DFT results

- delafossite AlAgO2 (R-3m, no. 166): r2SCAN ρ_calc 6.298 g/cm^3, average nearest-neighbor distance 1.965 Å, length of lattice vector a 2.879 Å, unit-cell edge length c 18.38 Å, ⟨dNN⟩ (Al site, 6-fold coordination) 1.917 Å; vs observed: a = 2.89, c = 18.27 Å (3-layer polytype, powder)
- RuW11 (Immm, no. 71): r2SCAN ρ_calc 18.59 g/cm^3, average nearest-neighbor distance 2.728 Å, length of lattice vector a 4.469 Å, unit-cell edge length b 6.335 Å, unit-cell edge length c 13.39 Å, average distance from the W site to its first coordination shell 2.860 Å